## orthorhombic InGaAlP3 (space group Imm2)
LDA results
volume: 21.4 Å^3/atom

## cubic AgCu2Al (space group Fm-3m)
PBE results
volume: 14.2 Å^3/atom

## YTaO4 (space group P-4m2)
PBE results
volume: 11.6 Å^3/atom
observed: YTaO4 (P2/c): volume 12.25 Å³/atom (diffraction)

## wurtzite GaN (space group P63mc)
WC results
volume: 11.4 Å^3/atom
observed: volume 11.52 Å³/atom (diffraction)

## monoclinic HfZrTi2Si8 (space group Cm), pressure: 2 GPa
PET-MAD-S 1.6 (machine-learned potential) results
volume: 15.0 Å^3/atom

## YSc2InN4 (space group P2/m), -1% uniaxial strain along [001]
PBE results
volume: 12.7 Å^3/atom

## cubic spinel zinc gallium oxide, ε_[111] = +2%, uniaxial
GFN1-xTB (tight binding) results
volume: 11.8 Å^3/atom

## trigonal Al3BiAsSb (space group P3m1)
LDA results
volume: 27.1 Å^3/atom

## monoclinic ZrHf3O8 (space group Cm)
PBEsol results
volume: 13.9 Å^3/atom

## rhombohedral Ga3PO7 (space group R3m), +2% (0001) biaxial strain
GFN1-xTB (tight binding) results
volume: 12.2 Å^3/atom
observed: unstrained Ga3PO7 (R3m): volume 11.06 Å³/atom (293 K, diffraction)

## Mg2Cd4ZnS7 (space group R-3m), -2% biaxial strain in the (0001) plane
PBE results
volume: 18.9 Å^3/atom

## orthorhombic HgZnSeTe (space group Amm2)
PET-OMat-S (machine-learned potential) results
volume: 27.1 Å^3/atom

## Mg2CdCaTe4 (space group Cm)
PBEsol results
volume: 35.9 Å^3/atom

## tetragonal CsPbI2Br (space group P4/mmm), pressure: 4 GPa
LDA results
volume: 38.5 Å^3/atom
observed: CsPbI2Br (P21/m) at ambient pressure: volume 48.16 Å³/atom (295 K, diffraction)

## hexagonal BeHfSi (space group P6_3/mmc)
PBEsol results
volume: 13.8 Å^3/atom

## AlB3N4 (space group Imm2), at 0.5 GPa
GFN1-xTB (tight binding) results
volume: 11.1 Å^3/atom

## hexagonal PtAu (space group P-6m2), +2.25% (0001) biaxial strain
EAM (force field) results
remark: doubtful: it relaxed to a cell whose proportions differ from the given one's by over 8%
volume: 17.5 Å^3/atom

## Ba2YNbO6 (space group Fm-3m), +0.75% biaxial strain in the (001) plane
PET-MAD-S 1.6 (machine-learned potential) results
volume: 15.3 Å^3/atom
observed: unstrained Ba2YNbO6 (Fm-3m): volume 14.99 Å³/atom (diffraction)

## tetragonal HfWO4 (space group P4/mmm)
PBEsol results
volume: 10.1 Å^3/atom

## rhombohedral MgSiO3 (magnesium metasilicate) (space group R3c), ε_[0001] = +1.5%, uniaxial
PBE results
volume: 8.7 Å^3/atom
observed: unstrained MgSiO3 (Pbca): volume 10.43 Å³/atom (diffraction)

## wurtzite copper monochloride, ε_[1-100] = +0.8%, uniaxial
GFN1-xTB (tight binding) results
volume: 20.9 Å^3/atom
observed: unstrained CuCl (P63mc): volume 21.25 Å³/atom (diffraction)

## monoclinic barium bismuth oxide (space group C2/m), ε_[010] = -1%, uniaxial
PBE results
volume: 17.0 Å^3/atom
observed: unstrained BaBiO3 (C2/m): volume 16.51 Å³/atom (diffraction)

## trigonal K2NaCl3 (space group P-3m1), +2.4% (0001) biaxial strain
PBE results
volume: 29.7 Å^3/atom

## tetragonal LiSi2 (space group I4/mcm)
PET-OMat-S (machine-learned potential) results
volume: 14.3 Å^3/atom

## rhombohedral Li8HfO6 (space group R-3)
SevenNet-0 (machine-learned potential) results
volume: 9.1 Å^3/atom

## orthorhombic Ag3As (trisilver arsenide) (space group Pmm2), +1% (001) biaxial strain
PET-MAD-S 1.6 (machine-learned potential) results
volume: 17.9 Å^3/atom

## InGa7Se7S (space group P3m1)
PBE+D3(BJ) results
volume: 24.9 Å^3/atom

## tetragonal GaSc4Al2N7 (space group I4mm)
PBE results
volume: 10.6 Å^3/atom

## MoCrB8 (space group C2/m), +1.6% uniaxial strain along [010]
PET-OMat-S (machine-learned potential) results
volume: 8.1 Å^3/atom

## rock-salt GeSe (space group Fm-3m)
PET-OMAD-S (machine-learned potential) results
volume: 21.5 Å^3/atom
observed: GeSe (Pnma): volume 22.57 Å³/atom (diffraction)

## orthorhombic Ga2AsSb (space group Pmm2), +2% (001) biaxial strain
PBE results
volume: 27.5 Å^3/atom

## 1T-hafnium(IV) selenide, -0.5% (0001) biaxial strain
PET-OMat-S+D3(BJ) (machine-learned potential) results
volume: 24.1 Å^3/atom